{"compound": "trigonal arsenic sulfoiodide", "space_group": "No. 156", "system": "on the lattice of SbSI", "method": "r²SCAN0", "computed Eg (direct) [eV]": 2.943}
{"compound": "rhombohedral ordered Cd0.2Hg0.6Zn0.2S", "space_group": "No. 160", "method": "r²SCAN50", "computed Eg (direct) [eV]": 3.342}
{"compound": "spinel Sc2CdSe4", "method": "hybrid DFT (HSE06)", "computed Eg (direct) [eV]": 1.396}
{"compound": "beta-bismuth tetratitanate", "method": "HSE12", "computed Eg (direct) [eV]": 4.466}
{"compound": "rhombohedral NaSrTeI", "space_group": "No. 160", "method": "mTASK", "computed Eg (direct) [eV]": 5.047}
{"compound": "monoclinic aluminum niobate", "system": "-2% biaxial strain in the (001) plane", "method": "DFT (PBEsol)", "computed Eg (direct) [eV]": 3.845}
{"compound": "hexagonal molybdenum disilicide", "system": "+2.4% biaxial strain in the (10-10) plane, other dimensions held", "method": "B1WC", "computed Eg (direct) [eV]": 1.278}
{"compound": "Si3N2O3", "space_group": "Cmcm", "method": "hybrid DFT (HSE06)", "remark": "doubtful: it relaxed to a cell whose proportions differ from the given one's by over 8%", "computed Eg (direct) [eV]": 4.971, "hole effective mass (harmonic mean over directions) [m_e]": 0.979, "Hill shear modulus [GPa]": 126.4, "VRH Young's modulus [GPa]": 318.5, "Hill-averaged Poisson ratio": 0.259, "polycrystalline P-wave velocity [km s⁻¹]": 10.27}
{"compound": "cubic intermetallic LiHfPdAl", "space_group": "No. 216", "method": "sX-LDA", "computed Eg (direct) [eV]": 0.931}
{"compound": "cubic beryllium oxide", "space_group": "No. 223", "system": "at 15 GPa", "method": "PBEsol+D3(BJ)", "computed Eg (direct) [eV]": 5.390, "measured": "BeO (wurtzite, P63mc) at ambient pressure: band gap 10.6 eV"}
{"compound": "monoclinic BaGeAs2O8", "space_group": "No. 12", "method": "DFT (LDA)", "computed Eg (direct) [eV]": 3.217}
{"compound": "ferroelectric orthorhombic hafnium oxide", "method": "hybrid DFT (HSE06)", "computed Eg (direct) [eV]": 6.252, "measured": "HfO2 (monoclinic, P21/c): smallest direct gap 5.61 eV (powder, 300 K, diffuse reflectance)"}